Simulation summary

When TlHg<sub>3</sub>Cd<sub>3</sub>SnAs<sub>3</sub>Se<sub>12</sub> (P1) is calculated with r2SCAN+rVV10, the r2SCAN-BTE κ<sub>l</sub> ∥ a at 300 K is 0.26 W m⁻¹ K⁻¹, the phonon thermal conductivity along b at 300 K from r²SCAN Boltzmann transport calculations is 0.25 W m⁻¹ K⁻¹, the c-axis κ<sub>lat</sub> at 300 K from first-principles Boltzmann transport (r²SCAN) is 0.25 W m⁻¹ K⁻¹, the Λ<sub>50</sub> at 300 K (phonon BTE, r2SCAN) is 3.2 nm, the average LTC at 300 K excluding isotope scattering, from r2SCAN Boltzmann transport calculations is 0.25 W m⁻¹ K⁻¹ and the four-phonon contribution to the total scattering rate of heat-carrying phonons at 300 K (BTE, r2SCAN) is 26.8 %. When ZnCoS2 (Pmc21) is calculated with r2SCAN+rVV10 (remark: without scattering by spins), the r2SCAN-BTE κ<sub>l</sub> ∥ a at 300 K is 35.38 W m⁻¹ K⁻¹, the phonon thermal conductivity along b at 300 K from r²SCAN Boltzmann transport calculations is 32.31 W m⁻¹ K⁻¹, the c-axis κ<sub>lat</sub> at 300 K from first-principles Boltzmann transport (r²SCAN) is 31.60 W m⁻¹ K⁻¹, the average LTC at 300 K excluding isotope scattering, from r2SCAN Boltzmann transport calculations is 35.35 W m⁻¹ K⁻¹ and the r2SCAN-BTE phonon thermal conductivity at 300 K, maximised over all directions is 35.38 W m⁻¹ K⁻¹. When L21 Fe<sub>2</sub>VAl is calculated with DFT-r2SCAN, the r2SCAN-BTE κ<sub>l</sub> ∥ a at 300 K is 89.46 W m⁻¹ K⁻¹, the phonon thermal conductivity along b at 300 K from r²SCAN Boltzmann transport calculations is 89.46 W m⁻¹ K⁻¹, the c-axis κ<sub>lat</sub> at 300 K from first-principles Boltzmann transport (r²SCAN) is 89.46 W m⁻¹ K⁻¹, the Λ<sub>50</sub> at 300 K (phonon BTE, r2SCAN) is 66.0 nm, the average LTC at 300 K excluding isotope scattering, from r2SCAN Boltzmann transport calculations is 97.42 W m⁻¹ K⁻¹ and the four-phonon contribution to the total scattering rate of heat-carrying phonons at 300 K (BTE, r2SCAN) is 6.1 %. In experiments on it, the thermal conductivity is 22.8 W/(m K) (polycrystal, 300 K, less the electrons' part, measured total less the Wiedemann-Franz part) and the thermal conductivity is 26 W/(m K) (polycrystal, 300 K, less the electrons' part, laser flash and 3-omega). We ran r2SCAN+rVV10 on Zn4TeSe3 (P-43m) and found that its r2SCAN-BTE κ<sub>l</sub> ∥ a at 300 K is 13.91 W m⁻¹ K⁻¹, its phonon thermal conductivity along b at 300 K from r²SCAN Boltzmann transport calculations is 13.91 W m⁻¹ K⁻¹, its c-axis κ<sub>lat</sub> at 300 K from first-principles Boltzmann transport (r²SCAN) is 13.91 W m⁻¹ K⁻¹, its Λ<sub>50</sub> at 300 K (phonon BTE, r2SCAN) is 171.1 nm, its average LTC at 300 K excluding isotope scattering, from r2SCAN Boltzmann transport calculations is 14.47 W m⁻¹ K⁻¹ and its four-phonon contribution to the total scattering rate of heat-carrying phonons at 300 K (BTE, r2SCAN) is 17.0 %. We ran DFT-r2SCAN on columbite-type MgV<sub>2</sub>O<sub>6</sub> (Pbcn) and found that its r2SCAN-BTE κ<sub>l</sub> ∥ a at 300 K is 4.35 W m⁻¹ K⁻¹, its phonon thermal conductivity along b at 300 K from r²SCAN Boltzmann transport calculations is 3.71 W m⁻¹ K⁻¹, its c-axis κ<sub>lat</sub> at 300 K from first-principles Boltzmann transport (r²SCAN) is 7.07 W m⁻¹ K⁻¹, its Λ<sub>50</sub> at 300 K (phonon BTE, r2SCAN) is 18.5 nm, its average LTC at 300 K excluding isotope scattering, from r2SCAN Boltzmann transport calculations is 5.09 W m⁻¹ K⁻¹ and its four-phonon contribution to the total scattering rate of heat-carrying phonons at 300 K (BTE, r2SCAN) is 5.0 %. We ran DFT-r2SCAN on CsHgSbTe<sub>3</sub> (Pbca) and found that its r2SCAN-BTE κ<sub>l</sub> ∥ a at 300 K is 0.21 W m⁻¹ K⁻¹, its phonon thermal conductivity along b at 300 K from r²SCAN Boltzmann transport calculations is 0.42 W m⁻¹ K⁻¹, its c-axis κ<sub>lat</sub> at 300 K from first-principles Boltzmann transport (r²SCAN) is 0.38 W m⁻¹ K⁻¹, its Λ<sub>50</sub> at 300 K (phonon BTE, r2SCAN) is 11.6 nm, its average LTC at 300 K excluding isotope scattering, from r2SCAN Boltzmann transport calculations is 0.34 W m⁻¹ K⁻¹ and its four-phonon contribution to the total scattering rate of heat-carrying phonons at 300 K (BTE, r2SCAN) is 13.0 %. When corundum-type Mg<sub>4</sub>Ta<sub>2</sub>O<sub>9</sub> (P-3c1) is calculated with DFT-r2SCAN, the r2SCAN-BTE κ<sub>l</sub> ∥ a at 300 K is 7.52 W m⁻¹ K⁻¹, the phonon thermal conductivity along b at 300 K from r²SCAN Boltzmann transport calculations is 7.52 W m⁻¹ K⁻¹, the c-axis κ<sub>lat</sub> at 300 K from first-principles Boltzmann transport (r²SCAN) is 8.43 W m⁻¹ K⁻¹, the Λ<sub>50</sub> at 300 K (phonon BTE, r2SCAN) is 68.7 nm, the average LTC at 300 K excluding isotope scattering, from r2SCAN Boltzmann transport calculations is 7.90 W m⁻¹ K⁻¹ and the four-phonon contribution to the total scattering rate of heat-carrying phonons at 300 K (BTE, r2SCAN) is 3.9 %. We ran DFT-r2SCAN on AlSiCN (Pmc2<sub>1</sub>) and found that its r2SCAN-BTE κ<sub>l</sub> ∥ a at 300 K is 280.24 W m⁻¹ K⁻¹, its phonon thermal conductivity along b at 300 K from r²SCAN Boltzmann transport calculations is 194.57 W m⁻¹ K⁻¹, its c-axis κ<sub>lat</sub> at 300 K from first-principles Boltzmann transport (r²SCAN) is 225.66 W m⁻¹ K⁻¹, its Λ<sub>50</sub> at 300 K (phonon BTE, r2SCAN) is 366.0 nm, its average LTC at 300 K excluding isotope scattering, from r2SCAN Boltzmann transport calculations is 242.12 W m⁻¹ K⁻¹ and its four-phonon contribution to the total scattering rate of heat-carrying phonons at 300 K (BTE, r2SCAN) is 1.5 %. We ran DFT-r2SCAN on ordered Mg<sub>0.5</sub>Zn<sub>0.5</sub>Cl<sub>2</sub> (P2<sub>1</sub>/c) and found that its r2SCAN-BTE κ<sub>l</sub> ∥ a at 300 K is 1.18 W m⁻¹ K⁻¹, its phonon thermal conductivity along b at 300 K from r²SCAN Boltzmann transport calculations is 0.64 W m⁻¹ K⁻¹, its c-axis κ<sub>lat</sub> at 300 K from first-principles Boltzmann transport (r²SCAN) is 1.12 W m⁻¹ K⁻¹, its Λ<sub>50</sub> at 300 K (phonon BTE, r2SCAN) is 17.9 nm, its average LTC at 300 K excluding isotope scattering, from r2SCAN Boltzmann transport calculations is 0.99 W m⁻¹ K⁻¹ and its four-phonon contribution to the total scattering rate of heat-carrying phonons at 300 K (BTE, r2SCAN) is 15.0 %. We ran r2SCAN+rVV10 on WMoTe2S2 (Pmma) and found that its r2SCAN-BTE κ<sub>l</sub> ∥ a at 300 K is 2.38 W m⁻¹ K⁻¹, its phonon thermal conductivity along b at 300 K from r²SCAN Boltzmann transport calculations is 40.51 W m⁻¹ K⁻¹, its c-axis κ<sub>lat</sub> at 300 K from first-principles Boltzmann transport (r²SCAN) is 33.40 W m⁻¹ K⁻¹, its Λ<sub>50</sub> at 300 K (phonon BTE, r2SCAN) is 144.7 nm, its average LTC at 300 K excluding isotope scattering, from r2SCAN Boltzmann transport calculations is 27.06 W m⁻¹ K⁻¹ and its four-phonon contribution to the total scattering rate of heat-carrying phonons at 300 K (BTE, r2SCAN) is 2.0 %. We ran DFT-r2SCAN on B1 YN and found that its r2SCAN-BTE κ<sub>l</sub> ∥ a at 300 K is 21.22 W m⁻¹ K⁻¹, its phonon thermal conductivity along b at 300 K from r²SCAN Boltzmann transport calculations is 21.22 W m⁻¹ K⁻¹, its c-axis κ<sub>lat</sub> at 300 K from first-principles Boltzmann transport (r²SCAN) is 21.22 W m⁻¹ K⁻¹, its Λ<sub>50</sub> at 300 K (phonon BTE, r2SCAN) is 36.2 nm, its average LTC at 300 K excluding isotope scattering, from r2SCAN Boltzmann transport calculations is 21.23 W m⁻¹ K⁻¹ and its four-phonon contribution to the total scattering rate of heat-carrying phonons at 300 K (BTE, r2SCAN) is 7.7 %. When Sc<sub>2</sub>SeS<sub>2</sub> (Immm) is calculated with DFT-r2SCAN, the r2SCAN-BTE κ<sub>l</sub> ∥ a at 300 K is 12.73 W m⁻¹ K⁻¹, the phonon thermal conductivity along b at 300 K from r²SCAN Boltzmann transport calculations is 9.78 W m⁻¹ K⁻¹, the c-axis κ<sub>lat</sub> at 300 K from first-principles Boltzmann transport (r²SCAN) is 7.66 W m⁻¹ K⁻¹, the Λ<sub>50</sub> at 300 K (phonon BTE, r2SCAN) is 37.0 nm, the average LTC at 300 K excluding isotope scattering, from r2SCAN Boltzmann transport calculations is 10.20 W m⁻¹ K⁻¹ and the four-phonon contribution to the total scattering rate of heat-carrying phonons at 300 K (BTE, r2SCAN) is 12.6 %.